Simulation summary

Formula  Symmetry  Case  Theory  Result  expt.
InBN₂  R3m  -  GW (G0W0@HSE06)  theoretical minimum direct band gap 2.310 eV  -
GaSe  Pnnm  -  MN12-SX  theoretical minimum direct band gap 2.324 eV; median energy of optical transitions 4.629 eV  GaSe (P-6m2): smallest direct gap = 2.13 eV (10 K, quoted from Cingolani 1988)
Al₇P₆Sb  Cm  under uniaxial strain of +1.5% in the [010] direction  DSH  theoretical minimum direct band gap 1.473 eV  -
Ag2TiSe3  Cmc21  -  PBEsol  theoretical minimum direct band gap 0.335 eV  -
K₄CdCl₆  R3̄c  +3% equibiaxial strain in (0001), other strain components zero  HSE06  theoretical minimum direct band gap 5.462 eV; strain-induced change in total energy 4.964 meV per atom; ⟨σ_∥⟩ (tension positive) 0.978 GPa  -
Al2PAs  R3m  -0.8% biaxial strain in the (10-10) plane  DSH  theoretical minimum direct band gap 3.081 eV  -
tetradymite-type Bi₂Se₂Te  -  uniaxial strain ∥ [0001]: +3.6%, transverse dimensions constant  HSEsol  theoretical minimum direct band gap 1.493 eV; median energy of optical transitions 2.929 eV  unstrained Bi2Se2Te (alloy, R-3m): band gap = 0.25 eV (ARPES at 10-80 K)
YLuIn2O6  P-3m1  -  PBEsol  theoretical minimum direct band gap 2.022 eV  -
Cs3MoO3H3  R3  +1% uniaxial strain along [1-100]  r2SCAN  theoretical minimum direct band gap 3.317 eV  -
C6Cl4S6Ru2  C2/m  at 2 GPa  DD-RSH-CAM  theoretical minimum direct band gap 3.984 eV  -
scheelite-type CaMoO4  I41/a  -  DD-r²SCANH  theoretical minimum direct band gap 6.146 eV  band gap = 4.5 eV (tetragonal scheelite, single crystal, optical absorption)
Cs2Cu2ZrTe4  C222  -2.25% biaxial strain in the (001) plane, other dimensions held  HSE06  theoretical minimum direct band gap 2.386 eV; strain-induced change in total energy 6.917 meV per atom; ⟨σ_∥⟩ (tension positive) -1.310 GPa  -
C₂₀H₁₃Br₂As  P1̄  -  LDA  theoretical minimum direct band gap 3.048 eV  -
Ba₂AgSbO₆  I4/m  under uniaxial strain of +1.2% in the [001] direction  SCAN0  theoretical minimum direct band gap 3.192 eV  -
hexagonal SrNiO₃  P6₃/mmc  at 9 GPa  evGW@r²SCAN  theoretical minimum direct band gap 4.114 eV; median energy of optical transitions 6.488 eV  -
Cs₂PbTe₂  Ibam  +2.4% biaxial strain parallel to (001)  evGW@r²SCAN  theoretical minimum direct band gap 2.814 eV  -
HgCd2S2Se  P3m1  on the lattice of HgZn2S2Se  r2SCAN  theoretical minimum direct band gap 0.650 eV  -
3C-AlN  -  -  DD-RSH-CAM  theoretical minimum direct band gap 6.305 eV  AlN (F-43m): smallest direct gap = 5.93 eV (film, spectroscopic ellipsometry)
AgCNSe  Pnnm  -1.2% biaxial strain parallel to (010)  HSE12  theoretical minimum direct band gap 3.490 eV  -
C2I4O2Pt2  C2/c  +0.8% biaxial strain in the (010) plane  sX-LDA  theoretical minimum direct band gap 2.143 eV  -
GaB₂As₃  Imm2  -  PBEsol+D3(BJ)  theoretical minimum direct band gap 0.702 eV  -
rhombohedral Ba₂BiTaO₆  -  at 2 GPa  DD-RSH-CAM  theoretical minimum direct band gap 4.170 eV; median energy of optical transitions 8.814 eV  Ba2BiTaO6 (R-3): band gap = 3.2 eV (film, 40 nm, optical absorption)
CdHg₂Zn₂S₅  R3m  at 8 GPa  HSE06  theoretical minimum direct band gap 1.403 eV; harmonic mean of the directional hole effective masses 0.404 m0  -
CdSnO₂  Pmm2  at 4 GPa  HSE06+D3(BJ)  theoretical minimum direct band gap 1.319 eV  -
high quartz (SiO₂)  -  under uniaxial strain of -1.6% in the [0001] direction  PBEsol  theoretical minimum direct band gap 5.872 eV  unstrained SiO2 (P42/mnm): optical gap = 8.75 eV (single crystal, 290 K, optical absorption threshold)
La₄Ti₃O₁₂  R3̄  -1% biaxial strain parallel to (112̄0)  PBEsol  theoretical minimum direct band gap 2.873 eV  unstrained La4Ti3O12 (R-3): band gap = 3.9 eV (powder, diffuse reflectance)
Sb₄S₃Se₂Te  P3m1  -  evGW0@r²SCAN  theoretical minimum direct band gap 0.781 eV  -
InGaO₃  Cmc2₁  +2% biaxial strain parallel to (010)  rev-vdW-DF2  theoretical minimum direct band gap 1.260 eV  unstrained InGaO3 (β-Ga2O3 type, C2/m): band gap = 3.3 eV (approximate)
C₂₆H₃₄N₄  P1̄  at 2 GPa  r²SCAN+D3(BJ)  theoretical minimum direct band gap 1.592 eV  -
C₁₀H₁₈Br₂N₄S₂Sn  P1̄  -  HSE06+D3(BJ)  theoretical minimum direct band gap 4.567 eV  -
Ba₆SSe₃Te₂  C2/m  -0.8% biaxial strain parallel to (100)  HSE06  theoretical minimum direct band gap 2.538 eV; strain-induced change in total energy 1.528 meV per atom; ⟨σ_∥⟩ (tension positive) -0.758 GPa  -
Lu2CCl2  R-3m  at 2 GPa  HSE06+D3  theoretical minimum direct band gap 1.863 eV; harmonic mean of the directional hole effective masses 0.892 m0  -